Simulation summary

We ran PBEsol+SOC on Sc4FeCo3 (P4/mmm, No. 123) and found that its magnetic moment per atom is 0.03 μB/atom. We ran DFT (r2SCAN) on monoclinic scandium oxyfluoride (+2% biaxial strain parallel to (001)) (remark: doubtful) and found that its harmonic average of the effective mass of holes over crystal directions is 1.554 m_e and its total energy per atom referenced to zero strain is 7.533 meV atom⁻¹. When Ga2S3 (gallium(III) sulfide) (R-3m, No. 166) is calculated with LDA (VWN) (remark: doubtful: the gap is so narrow that the bands may be crossed or inverted), the computed minimum direct band gap is 0.492 eV. When Ga2S3 (monoclinic, Cc) is measured, the band gap is 3.05 eV (single crystal, 300 K, thermoreflectance). We ran TM on WNi7 (Fm-3m, No. 225) and found that its electronic density of states near the Fermi level (within about 0.2 eV) is 0.932 states/eV per atom, its spin polarisation in the vicinity of the Fermi level is -38.57 % and its maximum spin magnetic moment on a single atom is 0.797 Bohr magnetons. When VCr2InB4 (Pmmm, No. 47) is calculated with SevenNet-l3i5 (machine-learned potential), the Hill-averaged shear modulus G_H is 64.90 GPa, the VRH-averaged elastic modulus E is 172.3 GPa, the Poisson's ratio (Voigt–Reuss–Hill average) is 0.328, the aggregate compressional wave velocity V_P is 6.244 km/s, the shear sound speed (polycrystalline) is 3.162 km/s and the Θ_D (elastic) is 489.7 K. We ran DFT (r2SCAN) on MoCo5 (Cmmm, No. 65) (+3% biaxial strain parallel to (100)) and found that its magnetic moment per atom is 1.18 μB/atom. When NbW3Se6Te2 (P-6m2) is calculated with r2SCAN+D3(BJ), the theoretical density is 8.671 g cm⁻³, the average nearest-neighbor distance is 2.601 Å, the lattice parameter a is 3.354 Å, the unit cell dimension c is 27.00 Å and the mean distance d_avg of the 6 nearest atoms from the Nb site is 2.778 Å. We ran MACE-MPA-0 (machine-learned potential) on Ba5Bi2OTe (P4/mmm, No. 123) and found that its formation enthalpy is -1.50 eV/atom. We ran MACE-MPA-0 (machine-learned potential) on CrMoC2 (P-6m2, No. 187) and found that its mean atomic volume is 9.5 Å³/atom. We ran DFT-PBEsol on BaEuCu2Se2F2 (P4mm, No. 99) and found that its formation enthalpy is -2.03 eV/atom. When SrCuBi (P4/nmm) is calculated with DFT-PBEsol, the minimum optical phonon frequency ω_min at the Γ point (imaginary modes negative) is 37.51 cm⁻¹. We ran DFT (r2SCAN) on In4N2PSb (Amm2) and found that its lattice parameter a is 3.892 Å, its unit cell dimension b is 7.989 Å, its unit cell dimension c is 11.38 Å, its theoretical density is 6.007 g cm⁻³ and its average nearest-neighbor distance is 2.343 Å. When Mn2RuGa (P4/mmm, No. 123) is calculated with DFT-PBEsol (remark: not the ground state), the magnetic moment per atom is 1.17 μB/atom. When Mn2RuGa (C1b, F-43m) is measured, the saturation moment per atom is 0.1 μB (cubic film). When InCrO2 (C2/m, No. 12) (+1.5% biaxial strain parallel to (010)) is calculated with DFT (r2SCAN), the electronic density of states near the Fermi level (within about 0.4 eV) is 0.059 states/eV per atom, the maximum spin magnetic moment on a single atom is 2.834 Bohr magnetons, the total energy per atom referenced to zero strain is 5.977 meV atom⁻¹ and the average in-plane stress (tensile positive) is 5.131 GPa. We ran GFN1-xTB (tight binding) on Pd7Cd (Fm-3m, No. 225) and found that its minimum optical phonon frequency ω_min at the Γ point (imaginary modes negative) is 67.68 cm⁻¹. When CsLaTe2 (P6_3/mmc, No. 194) is calculated with DFT-PBEsol, the mean atomic volume is 41.6 Å³/atom. When PbGe2Si5 (Pmm2, No. 25) (under uniaxial strain of -1.2% in the [001] direction) is calculated with DFT (r2SCAN), the lattice parameter a is 4.011 Å, the unit cell dimension b is 4.015 Å, the unit cell dimension c is 11.26 Å, the theoretical density is 4.514 g cm⁻³, the average nearest-neighbor distance is 2.424 Å and the distance from lead to the closest atom in its first coordination shell is 2.594 Å. We ran hybrid DFT (HSE06) on velikite (Cu2HgSnS4) (under 2 GPa pressure) and found that its absorption edge at α = 10 μm⁻¹ is 1.877 eV, its reflectance at 589 nm is 28.53 %, its refractive index n (λ = 589 nm) is 3.167, its optical constant k at λ = 589 nm is 0.600, its refractive index n (λ = 193 nm) is 2.256 and its optical constant k at λ = 193 nm is 1.655. We ran hybrid DFT (HSE06) on Sr4Au6AlGa (Fmm2) and found that its mean atomic volume is 25.8 Å³/atom. We ran PET-OMat-S (machine-learned potential) on Cs3K2AuBi2 (R-3m, No. 166) ([0001]–[11-20] shear strain: +3.6%) and found that its total energy per atom referenced to zero strain is 0.659 meV atom⁻¹ and its shear stress is 0.150 GPa. When Ca6MoWO12 (R-3, No. 148) (under uniaxial strain of +2% in the [11-20] direction) is calculated with DFT (r2SCAN), the mean atomic volume is 14.1 Å³/atom. We ran DFT (r2SCAN) on Ni6ZnIn (P-6m2, No. 187) and found that its mean atomic volume is 11.9 Å³/atom. We ran hybrid DFT (HSE06) on LaZn4Ga2 (Cmmm, No. 65) (under 5 GPa pressure) and found that its electronic density of states near the Fermi level (within about 0.2 eV) is 0.262 states/eV per atom, its Hill-averaged shear modulus G_H is 52.31 GPa, its VRH-averaged elastic modulus E is 132.7 GPa, its Poisson's ratio (Voigt–Reuss–Hill average) is 0.268, its aggregate compressional wave velocity V_P is 4.736 km/s and its shear sound speed (polycrystalline) is 2.667 km/s. We ran PET-OMat-S (machine-learned potential) on Hf2ZrCo4Ge2Si2 (Immm) (remark: without LO-TO splitting) and found that its top zone-centre optical mode is 413 cm⁻¹. We ran hybrid DFT (HSE06) on Y2TaAs3O (Immm, No. 71) and found that its formation enthalpy is -1.43 eV/atom. We ran hybrid DFT (HSE06) on Ba4PI5 (Immm, No. 71) and found that its computed band gap is 2.28 eV. We ran WC on MgHgSe2 (R3m, No. 160) (remark: doubtful: it includes the strain energy of another functional's geometry) and found that its formation enthalpy is -0.72 eV/atom. When TiNi6As (P4/mmm, No. 123) is calculated with r2SCAN-L, the electronic density of states near the Fermi level (within about 0.2 eV) is 0.580 states/eV per atom. We ran DFT (r2SCAN) on Au2CuSn (P4/mmm, No. 123) and found that its bulk modulus is 120 GPa. We ran DFT-PBEsol on Fe2Pt (C2/m) (at 6 GPa) and found that its electronic density of states near the Fermi level (within about 0.2 eV) is 0.872 states/eV per atom, its spin polarisation in the vicinity of the Fermi level is -30.72 % and its maximum spin magnetic moment on a single atom is 2.770 Bohr magnetons. When SrMgAg2In2 (P-3m1, No. 164) is calculated with TM, the mean atomic volume is 24.2 Å³/atom. We ran rev-vdW-DF2 on NbPt2S4Se2 (C2/m, No. 12) (under 3 GPa pressure) and found that its electronic density of states near the Fermi level (within about 0.2 eV) is 0.508 states/eV per atom.